Q: What does r²SCAN give for hexagonal diamericium trioxide?
A: The E_f is -3.2 eV/atom.
As measured, Am2O3 (phase not stated) has a formation enthalpy of -1692 kJ/mol.

Task: estimate the r²SCAN result for hexagonal TaCaB4 (P6/mmm).
Answer: E_f -0.6 eV/atom

Q: What does r²SCAN give for Ni3GaBi2 (R-3m)?
A: The E_f is 0.0 eV/atom.

Task: estimate the r²SCAN result for pyrochlore Ta2Hg2O7.
Answer: E_f -2.2 eV/atom

Q: What does r²SCAN give for tetragonal Co2MgGe2 (I4/mmm)?
A: The E_f is -0.1 eV/atom.

Q: What does r²SCAN+rVV10 give for hexagonal RhTc (P-6m2)?
A: The E_f is -0.1 eV/atom.

Task: estimate the r²SCANh result for tetragonal CdNd4S5F4 (P4/nmm).
Answer: E_f -3.0 eV/atom

Task: estimate the r²SCAN result for tetragonal Ir2RhNi (I-4m2).
Answer: E_f 0.0 eV/atom

Task: estimate the r²SCAN result for triclinic V3NiS6 (P-1).
Answer: E_f -1.0 eV/atom

Q: What does r²SCAN give for Sc3IrGa3Ge2 (Pm)?
A: The E_f is -0.8 eV/atom.

Q: What does r²SCAN give for orthorhombic Ca3GeO4Cl2 (Pnma)?
A: The E_f is -2.8 eV/atom.

Task: estimate the r²SCAN+rVV10 result for tetragonal Co2CsP2 (I4/mmm).
Answer: E_f -0.6 eV/atom

Q: What does r²SCAN+rVV10 give for orthorhombic CsBO2 (caesium metaborate) (Cmc21)?
A: The E_f is -2.4 eV/atom.
As measured, CsBO2 (R-3c) has a formation enthalpy of -976.8 kJ/mol (298.15 K, solution calorimetry).

Task: estimate the r²SCAN result for tetragonal Pt5ScCa2B2 (P4/mbm).
Answer: E_f -0.8 eV/atom

Q: What does r²SCAN give for hexagonal Li2NaAs (P63/mmc)?
A: The E_f is -0.6 eV/atom.

Q: What does rev-vdW-DF2 give for trigonal Sr2TeI2 (P-3m1)?
A: The E_f is -1.8 eV/atom.

Q: What does HSE give for trigonal Be2ZnN2 (P-3m1)?
A: The E_f is -0.7 eV/atom.

Task: estimate the r²SCAN result for orthorhombic Sn2AuCs (Cmcm).
Answer: E_f -0.3 eV/atom

Task: estimate the GGA-PBEsol result for monoclinic SnZnPb3Ge4O14 (C2).
Answer: E_f -1.6 eV/atom

Task: estimate the GGA-PBE result for orthorhombic Ag4Ba5Ge4 (Immm).
Answer: E_f -0.5 eV/atom

Task: estimate the r²SCAN result for hexagonal NdPO4 (neodymium(III) phosphate) (P6222).
Answer: E_f -3.2 eV/atom
Experiment gives NdPO4 (monazite, P21/c) a formation enthalpy of -1965 kJ/mol (powder, 298.15 K, high temperature drop solution calorimetry).

Task: estimate the r²SCAN+rVV10 result for ThSiTe (Imm2).
Answer: E_f -1.1 eV/atom

Task: estimate the r²SCAN+rVV10 result for cubic AcP (actinium phosphide) (Fm-3m).
Answer: E_f -1.7 eV/atom

Q: What does r²SCAN give for monoclinic V2Si2O9 (C2/c)?
A: The E_f is -2.7 eV/atom.